ScCu5 in F-43m, no. 216 by SevenNet-0 (machine-learned potential) => shear modulus (VRH average) 31.77 GPa, Hill Young's modulus E_H 87.11 GPa, elastic constant C11 140.0 GPa, elastic constant C12 98.97 GPa, elastic constant C44 42.60 GPa, polycrystalline Poisson's ratio ν (Hill average) 0.371
ordered Mg0.25Zn0.5Cd0.25Te in Pm, no. 6 by DFT (r2SCAN) => effective mass of electrons 0.12 m0
Mg2CdO3 in Cmcm, on the lattice of Mg2ZnO3 by HSE06+BSE => refractive index at λ = 589 nm from the Bethe–Salpeter equation 1.917
Rb2MnF5Br in I4mm, no. 107 by PBEsol+SOC => net magnetization 0.33 Bohr magnetons per atom
8H-carborundum, under 4 GPa pressure by DFT (PBEsol) => total (electronic + ionic) dielectric constant 10.5 [experiment: SiC (wurtzite, P63mc) at ambient pressure: static permittivity 10 (298 K)]
NbIr3Si4 in R3, no. 146 by hybrid DFT (HSE06) => volume per atom 14.2 Å³/atom
TlI in P21/m by hybrid DFT (HSE06) => calculated band gap 2.65 eV [experiment: TlI (Cmcm): band gap 2.8 eV]
beryllium selenide in P4/nmm, no. 129 by PET-OMAD-S+D3(BJ) (machine-learned potential) (remark: without LO-TO splitting) => highest Γ-point phonon frequency 621 1/cm [experiment: BeSe (F-43m): highest zone-centre phonon 501 cm⁻¹ (film, Raman scattering)]
rhombohedral trinickel carbide, -1% (10-10) biaxial strain by DFT (r2SCAN) => electronic density of states near the Fermi level (within about 0.2 eV) 0.614 states/eV per atom, strain energy 1.464 meV atom⁻¹, direction-averaged in-plane stress σ_ip (positive for tension) -2.518 GPa
Zr6In3CAs2 in Cm, no. 8 by DFT-LDA => electronic density of states near the Fermi level (within about 0.4 eV) 0.497 states/eV per atom
CaNi2Al in R-3m, no. 166 by hybrid DFT (HSE06) => electronic density of states near the Fermi level (within about 0.2 eV) 0.476 states/eV per atom, mean Fermi speed 5.919 10⁵ m/s
MgIn2GeN4 in I-42m, no. 121 by DFT (r2SCAN) => effective mass of electrons 0.14 m0
HfPdZn2 in F-43m by RPA@r2SCAN => formation enthalpy -0.41 eV atom⁻¹
barium selenate in I41/amd, no. 141 by PET-OMAD-S (machine-learned potential) => volume per atom 17.6 Å³/atom [experiment: BaSeO4 (Pnma): volume 15.63 Å³/atom (293 K, diffraction)]
MgScCu4 in F-43m, no. 216, +2% [111] uniaxial strain, lateral dimensions fixed by DFT (r2SCAN) => average nearest-neighbor distance 2.618 Å, minimum first-shell coordination distance d_min of Cu 2.467 Å, d_max from Cu to its first coordination shell 2.520 Å
Zn6S3Se2Te in P3m1, no. 156 by DFT (r2SCAN) => calculated band gap 0.80 eV
ordered Mg0.5Cd0.25Zn0.25Se in R3m, no. 160 by DFT (PBEsol) (remark: doubtful) => total (electronic + ionic) dielectric constant 9.0
ordered Sn0.5Si0.5O2 in P63, no. 173 by r2SCAN+D3(BJ) (remark: doubtful: the cell and its end members may not have kept one structure) => energy relative to the composition-weighted average of SiO2 and SnO2 in their P6322 forms 5.716 meV atom⁻¹
iron diboride in Pnma, no. 62, under 10 GPa pressure by PBE0 => calculated lowest direct bandgap 2.070 eV
Al2CS in I-42d, no. 122 by AFQMC => atomisation energy per atom 5.179 eV atom⁻¹
Ti in P6/mmm, +2.4% uniaxial strain along [1-100] by GFN1-xTB (tight binding) (remark: without LO-TO splitting) => highest Γ-point phonon frequency 278 1/cm
ordered Hg0.4Zn0.6S0.4Te0.6 in Imm2, no. 44, +2% [100] uniaxial strain, lateral dimensions fixed by Stillinger-Weber (force field) (remark: without LO-TO splitting) => highest Γ-point phonon frequency 404 1/cm
sodium hafnate in C2/c, no. 15 by DFT (r2SCAN) => volume per atom 14.7 Å³/atom
Ti3CoPt2Ge3 in R32, no. 155 by r2SCAN+rVV10 => volume per atom 14.5 Å³/atom